According to MACE-MPA-0 (machine-learned potential), Hg₆ZnSeTe₆ (space group #160) has a formation energy from the elements of -0.2 eV atom⁻¹. According to AM05+U, Al₂ZrO₅ (space group #63) has a conduction-band effective mass of 1.49 m₀. At the r²SCAN+rVV10 level, a neutral Ag interstitial in hcp metallic silver (space group #194) (36-atom cell, from the pure elements) (remark: doubtful: it includes the strain energy of another functional's geometry) shows a ΔEf of 4.2 eV. According to PBEsol, a (111)-oriented film of elemental rhodium (Rh) (about 11 Å thick, with Co for the outermost Rh) has a net magnetization of 0.9 μB/atom. At the PBEsol level, a (111)-oriented film of columbium (Nb) (about 8 Å thick, with Ag for the outermost Nb) shows a mean nearest-neighbor separation of 2.695 Å, a geometric thickness (center to center of the outermost atoms) of 7.396 Å and a first-neighbor distance from a substitutional site to the film's host atoms of 2.725 Å. According to PBE, a neutral As-on-Sb antisite (site 1 of 3) in Ga4AsSb3 (space group P3m1) (32-atom cell, from the pure elements) has a ΔEf of -0.3 eV. According to MACE-MPA-0 (machine-learned potential), the (10-11) surface of ilmenite-type ZnTiO3 (space group R-3) (8.4 Å film) has a surface energy σ of 0.9 J/m2. According to CHGNet 0.3.0 (machine-learned potential), chalcopyrite copper indium disulfide (space group #122) has an atomic volume of 22 Å³ per atom. In experiments on it, the volume is 21.20 Å³/atom (diffraction). According to PBEsol, a neutral W vacancy in a sheet of tungsten(IV) selenide (WSe₂) (36-atom cell, W-rich) has a ΔEf of 5.7 eV. At the LDA level, a (100) slab of CCOC (Ca₂CuO₂Cl₂) (space group #139) (7.6 Å film) shows a vacuum work function of 5.3 eV. According to HSE06+D3(BJ)-ATM, tin(IV) oxide (SnO₂) (space group #61) has a calculated largest eigenvalue gap in the neighborhood of the Fermi level of 2.992 eV and a calculated HOMO-LUMO energy gap ΔEHL of 2.992 eV. When SnO2 (rutile, P42/mnm) is measured, the band gap is 3.8 eV (powder, UV-vis-NIR diffuse reflectance). According to r²SCAN, Bi incorporated on the Ti sublattice in TiTaCN (space group #160) (1 in 13) has a unit-cell parameter a of 3.105 Å, a length of lattice vector c of 15.33 Å, an average nearest-neighbor distance at the 6-coordinate dopant site of 2.329 Å and a change in cell volume per atom of 2.600 %.